Calculated properties

BaPa2O6 (P63/mcm) was studied in r2SCAN, where its density equals 6.79 g/cm³, its energy above competing phases equals 99 meV/atom and its cohesive energy equals 7.23 eV/atom.

Within r²SCAN+rVV10, NiMnO3 (R3c) is found to have a net moment of 0.20 μB per atom. Measurements on NiMnO3 (R-3) find a saturation moment per atom of 0.152 μB (0 K).

GeAs2Te4 (R-3m) was studied in r²SCAN with spin-orbit coupling, where its inversion energy by r2SCAN (negative if inverted) equals 0.12 eV.

NiBe5B (P4/mmm) was studied in r2SCAN, where its shear modulus equals 134 GPa and its Young's modulus equals 312 GPa.

CuSiO3 (Pnma) was studied in r2SCAN, where its largest atomic moment equals 0.68 μB, its magnetisation equals 0.00 T and its lead of parallel spins over the best other order equals -25 meV per magnetic atom.

Mn3Si (Pm-3n) was studied in r2SCAN, where its computed band gap equals 0.00 eV. As measured, Mn3Si (Fm-3m) has a band gap of 0 eV (a metal, no gap).

ZrMoGe (Pnma) was studied in r2SCAN, where its shear modulus equals 97 GPa and its Young's modulus equals 246 GPa.

Within r2SCAN, CeTa3O9 (Ima2) is found to have a computed least direct gap of 0.41 eV.

Rb4KAu5 (I4/m) was studied in PBE, where its energy of formation equals -0.25 eV per atom.

Ti5CuSn3 (P6_3/mcm) was studied in PBE, where its density equals 6.74 g/cm³, its energy above competing phases equals -34 meV/atom, its cohesive energy equals 4.73 eV/atom and its states at Fermi level equals 1.06 per eV per atom.

LaAuAl (Imm2) (wavelength: 633, thickness: 10) was studied in r2SCAN, where its least plasma energy over polarisations equals 2.67 eV, its reflectance at 633 nm equals 51 %, its plasmonic quality −ε1/ε2 at 633 nm equals 0.00, its lightness L* equals 77, its redness a* equals -1 and its yellowness b* equals -1.

CsTi2Cl7 (P2/c) was studied in PBE, where its energy of formation equals -1.75 eV per atom.

Gd3Nb2B10 (P6/mmm) was studied in PBE, where its net moment equals 0.00 μB per atom.

Ba3CrTe5 (P6_3/mcm) was studied in r2SCAN, where its energy of formation equals -1.49 eV per atom.

GdAu4Sn (F-43m) was studied in r2SCAN, where its largest atomic moment equals 7.08 μB, its magnetisation equals 0.00 T, its size of the spin polarisation at Fermi level equals 0.0 % and its lead of parallel spins over the best other order equals -6 meV per magnetic atom.

Within PBE, BaNdV2O6 (Fm-3m) is found to have an energy of formation of -2.72 eV per atom.

Within r²SCAN+U, Mg2CoWO6 (R3) is found to have an energy of formation of -2.39 eV per atom.

NaTl2Bi (P4_2/mmc) was studied in r2SCAN, where its net moment equals 0.00 μB per atom.

Within r2SCAN, SnTaS2 (P63/mmc) is found to have a bulk modulus of 79 GPa.

CuBr2 (P21/c) was studied in r²SCAN+rVV10, where its largest atomic moment equals 0.49 μB, its magnetisation equals 0.00 T and its lead of parallel spins over the best other order equals -7.6 meV per magnetic atom. When CuBr2 (C2/m) is measured, the ordered moment is 0.39 μB (for Cu, at 1.8 K, by neutron diffraction, on a powder).

K2CrI4 (I4/mmm) was studied in r2SCAN, where its density equals 3.47 g/cm³, its energy above competing phases equals 41 meV/atom and its cohesive energy equals 2.66 eV/atom.

Within r2SCAN, Cs4PtCN2 (C2/m) is found to have a density of 4.45 g/cm³, an energy above competing phases of 27 meV/atom and a cohesive energy of 3.57 eV/atom.

LiYBr2 (P63/mmc) was studied in HSEsol, where its computed least direct gap equals 1.08 eV, its density equals 4.84 g/cm³ and its energy above competing phases equals 155 meV/atom.

TiPtAl (P6_3/mmc) was studied in r2SCAN, where its density equals 9.75 g/cm³, its energy above competing phases equals 9 meV/atom, its cohesive energy equals 5.64 eV/atom and its states at Fermi level equals 0.51 per eV per atom.

K2TaCl6 (Fm-3m) was studied in PBE, where its net moment equals 0.11 μB per atom.

LiLaZnAs2 (P3m1) was studied in HSE06, where its computed band gap equals 1.02 eV.

Within r²SCAN+rVV10, Cu2CdTiTe4 (P-42m) is found to have an energy of formation of -0.47 eV per atom.

LiBeP (P4/nmm) was studied in HSE06, where its volume equals 12.9 Å³ per atom. As measured, it has a volume of 13.15 Å³/atom (diffraction).

Within r2SCAN, Ba2FeTiO6 (I4/mmm) is found to have an energy of formation of -2.78 eV per atom.

AgAuHgP2 (Cmcm) was studied in r²SCAN+rVV10, where its density equals 8.98 g/cm³, its cohesive energy equals 3.06 eV/atom and its states at Fermi level equals 0.004 per eV per atom.

Sr2Pt3O8 (C2/m) was studied in r2SCAN, where its shear modulus equals 65 GPa and its Young's modulus equals 169 GPa.

PH4F (P4/nmm) was studied in r²SCAN+D4, where its density equals 1.85 g/cm³ and its energy above competing phases equals 104 meV/atom.